Calculated properties

| compound | symmetry | system | functional | calculated band gap E_g [eV] | measured |
|---|---|---|---|---|---|
| Cu₂Si | P4/nmm, tetragonal | - | HSE06 | 0.00 | - |
| Hf₂SnS₆ | C2/m, monoclinic | - | rVV10 | 0.52 | - |
| AuGa | P-6m2, hexagonal | - | HSE12s | 0.00 | AuGa (Pnma): band gap = 0 eV (a metal, no gap) |
| CoPt3 | C2/m | +3.6% biaxial strain in the (001) plane, other dimensions held | LDA | 0.00 | - |